1. Gd-Au-Zn-Ga compound GdAuZn2Ga in I-4m2, no. 119: HSE06 hybrid DFT magnetic moment per atom 1.46 μB/atom
2. Mn-Ni compound Mn3Ni2 in Immm, no. 71: OFR2 (remark: doubtful) magnetic moment per atom 0.15 μB/atom
3. VGeO4 in I-4, no. 82, under uniaxial strain of -2% in the [001] direction: HISS magnetic moment per atom 0.17 μB/atom
4. Ti-Cu-Al compound TiCu2Al2 in I4/mmm, no. 139: rev-vdW-DF2 magnetic moment per atom 0.16 μB/atom
5. lithium iron iodide LiFeI4 in I-4, no. 82: HSE06 hybrid DFT (remark: not the ground state) magnetic moment per atom 0.83 μB/atom
6. Mn-Co compound MnCo3 in R-3m, no. 166: optB86b-vdW magnetic moment per atom 1.65 μB/atom; vs measured: Co0.75Mn0.25 (alloy, Fm-3m): saturation moment per atom 0.5 μB (magnetisation)
7. CoPdNi4 in P3m1, -1.2% uniaxial strain along [11-20]: DFT (PBEsol) magnetic moment per atom 0.75 μB/atom
8. PdNiF6 in R-3: revTPSS magnetic moment per atom 0.25 μB/atom; vs measured: saturation moment per atom 0.177 μB (LiSbF6 type, 4.2 K, magnetization vs 1/H)
9. MgTiFe4 in F-43m: r2SCAN meta-GGA (remark: doubtful) magnetic moment per atom 1.25 μB/atom
10. Ti-Au compound TiAu2 in I4/mmm, no. 139, +2.4% equibiaxial strain in (100): DFT-LDA magnetic moment per atom 0.10 μB/atom
11. Ti2FeIr2PdAl2 in P-4m2, no. 115, -1% equibiaxial strain in (001): HSE12s magnetic moment per atom 0.28 μB/atom
12. gadolinium scandium oxide Gd3ScO in Pm-3m, no. 221, -1.2% equibiaxial strain in (001): r2SCAN meta-GGA (remark: not the ground state) magnetic moment per atom 4.88 μB/atom
13. Hf-Mn-Ir compound Hf2Mn3Ir in R-3m, no. 166: r2SCAN meta-GGA (remark: not the ground state) magnetic moment per atom 1.30 μB/atom
14. BaMnGe in P4/nmm, -3% biaxial strain in the (100) plane, other dimensions held: DFT (PBEsol) magnetic moment per atom 0.74 μB/atom
15. Sc-Nb-Mn compound ScNb2Mn3 in P4/mmm, no. 123: SCAN (remark: doubtful: the cells may be in different spin or electronic states, so their differences needn't come from the stated change) magnetic moment per atom 0.67 μB/atom
16. MoCo5RhGa in Pmmm: PBEsol+SOC magnetic moment per atom 0.46 μB/atom